First-principles data

| Formula | Space group | Functional | Result | experiment |
|---|---|---|---|---|
| HgIBr | Pmmn | DD-r2SCANH with spin-orbit coupling | computed bandgap 2.37 eV | HgIBr (alloy, Cmc21): band gap 2.7 eV (approximate absorption edge from UV-vis diffuse reflectance) |
| AgBiTe2 | Fd-3m | r2SCAN+rVV10 | formation energy from the elements -0.18 eV atom⁻¹ | - |